First-principles data

crystal & symmetry & case & theory & volume per atom [Å3/atom] & measured \\
\hline
CeIrZn2 & Cmcm & - & r2SCAN meta-GGA & 18.6 & - \\
copper cadmium gallium telluride (CuCd$_2$GaTe$_4$) & I$\bar{4}$ & - & r2SCANh & 30.9 & - \\
Y4BiTe3 & I4/mmm & - & r2SCAN+rVV10 & 29.5 & - \\
perovskite CrTbO$_3$ & - & - & HSE06 hybrid DFT & 10.9 & - \\
Ti$_5$Si$_3$C & P6$_3$/mcm & - & DFT (PBEsol) & 13.5 & - \\
BaIn2Te4 & I422 & - & r2SCAN+rVV10 & 37.4 & - \\
strontium bismuth oxide (SrBi$_2$O$_4$) & C2/m & - & r2SCAN+rVV10 & 17.8 & - \\
GeSe & Cmcm & - & r2SCAN+D4 & 26.6 & GeSe (Pnma): volume = 22.57 Å³/atom (diffraction) \\
LaLuTa2(PO4)4(SO4)2 & P1 & - & HSE06 hybrid DFT & 15.6 & - \\
Ba2As & I4/mmm & - & r2SCAN meta-GGA & 38.0 & volume = 38.07 Å³/atom (diffraction) \\
neodymium palladium arsenide (NdPdAs) & P6$_3$/mmc & - & r2SCAN meta-GGA & 21.5 & - \\
platinum silver germanide (Pt$_9$Ag$_{17}$Ge) & R3m & - & r2SCAN meta-GGA & 16.4 & - \\
MgAg$_2$SiTe$_4$ & I$\bar{4}$ & - & r2SCANh & 31.2 & - \\
CaAg$_2$Cd$_9$ intermetallic & I4$_1$/amd & - & r2SCAN meta-GGA & 21.9 & - \\
FePd$_5$ intermetallic & Cmmm & - & r2SCAN meta-GGA & 14.6 & - \\
Dy$_2$Cu$_2$Sn intermetallic & P4/mbm & - & r2SCAN meta-GGA & 20.6 & - \\
GaZr31N32 & Pm-3m & - & r2SCAN meta-GGA & 12.0 & - \\
Be$_3$MgSi$_4$N$_8$ & P1 & no spin & r2SCAN meta-GGA & 8.9 & - \\
HfGe$_2$O$_6$ & Pbcn & - & HSE06 hybrid DFT & 9.8 & - \\
RhBe intermetallic & Pm$\bar{3}$m & - & r2SCAN meta-GGA & 10.6 & - \\
YAsS & Pnma & - & r2SCANh & 20.8 & - \\
Cu2B2Se3S & C2 & - & r2SCAN meta-GGA & 16.1 & - \\
tantalum boride (Ta$_2$B) & I4/m & - & r2SCAN meta-GGA & 13.6 & Ta2B (I4/mcm): volume = 13.56 Å³/atom (diffraction) \\
ordered Hg$_{0.5}$Cd$_{0.5}$Se & I$\bar{4}$2d & - & r2SCAN+rVV10 & 28.7 & - \\